the magnesium cobalt manganese oxide Mg2CoMnO5 (No. 46) was studied in DFT (r2SCAN), where its net magnetization equals 0.00 μB per atom.

the lanthanum iron platinum germanide LaFePtGe2 (No. 119) (+3% biaxial strain in the (001) plane, other dimensions held) was studied in DFT-PBE, where its net magnetization equals 0.51 μB per atom.

Within MACE-MPA-0 (machine-learned potential), cubic perovskite potassium metatantalate is found to have a polycrystalline P-wave velocity of 6.905 km/s, a transverse sound velocity vt of the polycrystalline aggregate of 4.061 km/s and an elastic-constant Debye temperature TD of 568.5 K. As measured, it has a Debye temperature of 311 K (single crystal).

Within DFT-PBEsol, Sc6GaN7 (Immm) (+1% biaxial strain in the (001) plane) is found to have a maximum first-shell bond length around gallium of 2.256 angstrom and an εzz (z normal to the (001) plane) of -0.464 %.

rock-salt HfC (Fm-3m) was studied in AM05, where its Voigt-Reuss-Hill Poisson ratio ν_VRH equals 0.197, its polycrystalline P-wave velocity equals 6.296 km/s, its transverse sound velocity vt of the polycrystalline aggregate equals 3.869 km/s and its elastic-constant Debye temperature TD equals 552.9 K. Measurements on it find a Poisson's ratio of 0.18 (298 K) and a Debye temperature of 549 K (calorimetric, per gram-atom basis, average or preferred value, low-temperature heat capacity).

Within DFT-PBE, the hafnium tungsten oxide HfWO5 (No. 31) (+1% biaxial strain in the (010) plane) is found to have a V/N of 14.7 A^3/atom.

the strontium iridium chromium oxide Sr4IrCrO8 (No. 65) was studied in PBE+U, where its largest local magnetic moment (spin contribution) equals 2.750 μB.

Within DFT-PBE, CuAu-type InGaP2 is found to have a lowest optical phonon frequency at Γ (imaginary shown as negative) of 79.84 cm^-1.

Within DFT (r2SCAN), a sheet of PbBi2Se4 (+1% uniaxial strain in its plane, at right angles to a shortest lattice vector) is found to have an average electron effective mass of 0.13 m_e.

CrNbCSi (R3m) (+1% biaxial strain in the (0001) plane) was studied in DFT-PBEsol, where its lattice parameter a equals 2.999 angstrom, its lattice parameter c equals 18.99 angstrom, its volumetric mass density equals 6.231 g/cm^3, its nearest-neighbor distance averaged over all atoms equals 2.169 angstrom, its shortest Nb nearest-neighbour distance equals 2.171 angstrom and its maximum first-shell bond length around niobium equals 2.171 angstrom.

the indium gallium aluminum arsenide In2GaAlAs4 (No. 156) was studied in r2SCAN+D3(BJ), where its calculated E_gap equals 0.37 eV.

lanthanum yttriate (LaYO3) (No. 156) (+3% uniaxial strain along [11-20], other dimensions held) was studied in PET-OMAD-S+D3(BJ) (machine-learned potential), where its strain energy Es equals 8.103 meV/atom and its uniaxial stress (tension positive) equals 6.695 GPa.

Within DFT-PBEsol, W6Mo intermetallic (No. 69) (+1.5% uniaxial strain along [010], other dimensions held) is found to have a density of states N(E) averaged over approximately EF ± 0.2 eV of 0.475 states/eV per atom, a strain energy Es of 5.067 meV/atom and a uniaxial stress (tension positive) of 7.846 GPa.

NbWTe4 (P-6m2) (-1% uniaxial strain along [1-100]) was studied in rev-vdW-DF2, where its average transverse strain equals 0.279 %.

Within MACE-MPA-0 (machine-learned potential), RbO4I (No. 216) (at 1.5 GPa) is found to have a V/N of 22.8 A^3/atom. As measured, RbO4I (I41/a) at ambient pressure has a volume of 19.04 Å³/atom (diffraction).

orthorhombic platinum monosilicide (No. 62) was studied in DFT-PBE, where its density of states N(E) averaged over approximately EF ± 0.2 eV equals 0.224 states/eV per atom.

In2AsSb (No. 21) was studied in DFT-PBEsol, where its density of states N(E) averaged over approximately EF ± 0.2 eV equals 0.397 states/eV per atom and its average electron speed at the Fermi level equals 10.05 10⁵ m/s.

Within PBE+U, PbV2P4O14 (P-1) is found to have a largest local magnetic moment (spin contribution) of 1.910 μB.

vanadium(IV) oxide(R) (+2.4% biaxial strain in the (001) plane, other dimensions held) was studied in WC, where its net magnetization equals 0.33 μB per atom.

Within PBE+D3(BJ), HfSnSSe3 (No. 156) (at 1.5 GPa) is found to have a V/N of 23.2 A^3/atom.

the magnesium aluminum nitride Mg3Al2N4 (No. 15) (+1.2% uniaxial strain along [100]) was studied in DFT-PBEsol, where its V/N equals 10.9 A^3/atom.

the titanium zirconium molybdenum sulfide Ti2ZrMoS8 (No. 12) was studied in DFT-PBEsol, where its ΔHf equals -1.19 eV/atom.

Within hybrid DFT (HSE06), Pb7S2Se5 (No. 166) is found to have a calculated E_gap of 0.89 eV.

In2AlSb2As (No. 156) (+2.4% biaxial strain in the (0001) plane) was studied in DFT-PBEsol (remark: without LO-TO splitting), where its highest optical phonon frequency at Γ equals 338 cm^-1.

Within DFT-PBEsol, Ni3Cu3In2 intermetallic (No. 25) is found to have a calculated E_gap of 0.00 eV.

Within rVV10, Y5AsSe3Te3 (P3m1) is found to have a density of states N(E) averaged over approximately EF ± 0.4 eV of 0.588 states/eV per atom.

Cu2SSe (No. 156) (-1% uniaxial strain along [11-20]) was studied in rev-vdW-DF2, where its lattice parameter a equals 3.883 angstrom, its lattice parameter c equals 17.01 angstrom, its volumetric mass density equals 5.385 g/cm^3, its nearest-neighbor distance averaged over all atoms equals 2.289 angstrom, its shortest Se nearest-neighbour distance equals 2.277 angstrom and its maximum first-shell bond length around selenium equals 2.413 angstrom.

the tin hafnium selenide SnHf3Se8 (No. 81) was studied in WC, where its calculated E_gap equals 1.24 eV.

SiGe (No. 8) (at 1 GPa) was studied in DFT (LDA), where its V/N equals 21.7 A^3/atom.

Ti2SiGe (No. 187) (-2.4% biaxial strain in the (0001) plane) was studied in DFT (r2SCAN) (remark: without LO-TO splitting), where its highest optical phonon frequency at Γ equals 414 cm^-1.

sodium lutetium sulfide (NaLuS2) (No. 166) (+4.5% uniaxial strain along [1-100]) was studied in DFT (r2SCAN), where its V/N equals 22.1 A^3/atom. As measured, unstrained NaLuS2 (R-3m) has a volume of 21.49 Å³/atom (293 K, diffraction).

Within DFT-PBE, the lead tin titanium oxide Pb2SnTiO6 (No. 160) is found to have a lowest optical phonon frequency at Γ (imaginary shown as negative) of -90.13 cm^-1, a direction-averaged optical dielectric constant of 6.638, a zero-frequency electronic refractive index (directional average) of 2.576 and a birefringence Δn (ne − no) of -0.041.